DFT results

- Co<sub>3</sub>Ge<sub>2</sub> [P-6m2], (11-20) slab, 7.8 Å thick film: GGA-PBEsol magnetic moment 0.47 μB per atom
- B3 aluminum arsenide, (110) slab, 18.1 Å thick film: r²SCAN ionization energy 5.63 eV; vs experiment: AlAs (F-43m): ionisation energy 6 eV
- hcp technetium, (0001) slab, 8.8 Å thick film: PW91 density of states within about 0.2 eV of the Fermi level 0.728 states/eV per atom
- HfGeTe<sub>4</sub> [Cmc2<sub>1</sub>], (110) slab, 7.7 Å thick film: PBE0@PBE electron affinity 3.83 eV
- SbNbN2Cl2 [R3m], sheet, 1 layer: SCAN (remark: doubtful) work function 6.43 eV
- TaGe2 [P6222], (0001) surface, 11.4 Å film: vdW-DF-cx density of states within about 0.2 eV of the Fermi level 0.627 states/eV per atom
- CaB2H8 [P42/m]: BLYP theoretical widest gap near the Fermi level 5.266 eV, theoretical gap between filled and empty levels 5.266 eV
- HfPtSe<sub>3</sub>Te [Pm]: r²SCAN+rVV10 density of states within about 0.4 eV of the Fermi level 0.177 states/eV per atom
- ZnSnO3 [C2/m], (100) surface, 12.6 Å film: r²SCAN ionization energy 6.43 eV
- Cd8Se5Te3 [Cm], neutral Cd vacancy (site 7 of 8), 32-atom cell: GGA-PBEsol mean outward shift of the defect site's first shell of neighbours -0.179 Å, largest shift of a host atom 0.322 Å
- half-Heusler NiZnSb, Ag substitutional on Ni (Ag<sub>Ni</sub>), 1 out of 8: GGA-PBE density of states within about 0.4 eV of the Fermi level 0.343 states/eV per atom
- NaLiNb<sub>2</sub>O<sub>6</sub> [R3], Zn substitutional on Li (Zn<sub>Li</sub>), 1 out of 4: GGA-PBEsol (remark: doubtful) net spin moment of the cell 0.220 μB, largest spin moment on one atom 0.045 μB
- Pd<sub>2</sub>InSb [Pmn2<sub>1</sub>], (100) slab, 3.9 Å thick film: r²SCAN (remark: doubtful: it includes the strain energy of another functional's geometry) surface energy 0.85 J/m²
- cobalt arsenide (CoAs) [Pnma]: MACE-MPA-0 (machine-learned potential) volume 13.5 Å³ per atom; vs experiment: volume 13.52 Å³/atom (diffraction)
- SnPbSi<sub>2</sub>Ge<sub>4</sub> [I-4]: GGA-PBE lattice constant a 5.961 Å, lattice constant c 11.79 Å
- fluorite-type PtIn<sub>2</sub>, (110) slab, 6.8 Å thick film: GGA-PBEsol density of states within about 0.2 eV of the Fermi level 0.655 states/eV per atom
- rutile MoO2 [P42/mnm], (001) surface, 6.4 Å film: GGA-PBE mean distance to the nearest neighbour 1.872 Å, distance between the film's outermost nuclei 4.666 Å, shortest distance between two atoms 1.851 Å
- SnSiGe<sub>2</sub> [P6<sub>3</sub>mc], (0001) biaxial strain ε<sub>∥</sub> = +0.8%, ordered-cell indexing: PW91 density of states within about 0.4 eV of the Fermi level 0.067 states/eV per atom
- PbNi<sub>3</sub>SnS<sub>2</sub> [R-3m], Ga substitutional on Pb (Ga<sub>Pb</sub>), 1 out of 4: GGA-PBE lattice constant a 5.518 Å, lattice constant c 13.66 Å, mean distance from the doped site to its 6 nearest neighbours 2.612 Å, change in volume per atom -2.686 %
- IrPtSi<sub>2</sub> [P2<sub>1</sub>/m], (010) slab, 3.5 Å thick film: GGA-PBEsol surface energy 1.67 J/m²
- Ni2GeSi [Pmc21], (010) surface, 16.9 Å film: GGA-PBEsol density of states within about 0.2 eV of the Fermi level 0.435 states/eV per atom
- K2TaNbO6 [P4/mmm], neutral K vacancy, 30-atom cell: GGA-PBE (remark: doubtful) net spin moment of the cell 0.369 μB, largest spin moment on one atom 0.024 μB
- alpha-Ti [P63/mmc], (0001) surface, 9.3 Å film: DFT-LDA work function 4.58 eV; vs experiment: work function 4.45 eV ((0001) face)
- L12 AgAu<sub>3</sub>, Pd substitutional on Ag (Pd<sub>Ag</sub>), 1 out of 8: GGA-PBEsol density of states within about 0.4 eV of the Fermi level 0.291 states/eV per atom
- O-form phosphorus pentoxide, neutral O vacancy (V<sub>O</sub>) (site 3 of 3), P-rich case, periodic cell with 42 atoms: r²SCAN (remark: doubtful: it includes the strain energy of another functional's geometry) formation energy 1.78 eV
- HfZrC<sub>2</sub> [Pmmn], neutral Zr vacancy (V<sub>Zr</sub>), cell size N<sub>atoms</sub> = 32: DFT-LDA mean outward shift of the defect site's first shell of neighbours 0.091 Å, largest shift of a host atom 0.098 Å
- half-Heusler ScAuSn, Y substitutional on Sc (Y<sub>Sc</sub>), 25% Y substitution: r²SCAN lattice constant a 6.526 Å, mean distance from the doped site to its 4 nearest neighbours 2.887 Å, change in volume per atom 2.885 %
- zirconia (ZrO<sub>2</sub>) [P4<sub>2</sub>/nmc], (100) slab, 9.0 Å thick film: HSE06@PBE ionization energy 6.26 eV
- B20 AuBe, (001) slab, 4.7 Å thick film: GGA-PBEsol mean distance to the nearest neighbour 2.333 Å, distance between the film's outermost nuclei 2.744 Å, shortest distance between two atoms 2.333 Å
- beta-tungsten disilicide, neutral Si vacancy (V<sub>Si</sub>), W-rich case, periodic cell with 27 atoms: GGA-PBE formation energy 0.53 eV
- Mg<sub>2</sub>OsH<sub>6</sub> [Fm-3m]: GGA-PBEsol lattice constant a 6.613 Å, density 5.625 g/cm³, mean distance to the nearest neighbour 1.838 Å, shortest distance between two atoms 1.695 Å; vs experiment: a = 6.683 Å (K2PtCl6 type, powder, X-ray and neutron diffraction)
- W2SSe3 [C2/m]: PBE+D3(BJ) lattice constant a 25.88 Å, lattice constant b 3.249 Å, lattice constant c 5.621 Å, density 9.148 g/cm³, mean distance to the nearest neighbour 2.470 Å, β of the conventional cell 102.0 °